DFT results

compound & space group & system & functional & remark & result & measured \\
\hline
GeS & R3m & - & PBEsol & - & density 4.527 g/cm3; avg. NN distance r_NN 2.560 Å; cell parameter a 3.757 Å; length of lattice vector c 9.422 Å; mean S-site bond distance (CN = 6) 2.684 Å & GeS (amorphous): density 3.31 g/cm³ (freshly precipitated powder) \\
BaPd2As2 & Fmmm & - & PBEsol & - & V/N 20.6 A^3/atom & - \\
CsHgBr3 & Pm-3m & on the lattice of CsCdBr3 & PBE & doubtful & average DOS within approximately ±0.2 eV of the Fermi level 0.142 states/eV per atom & - \\
face-centered cubic Pb & - & - & MS2 & - & theoretical E_gap 0.00 eV & band gap 0 eV (a metal, no gap) \\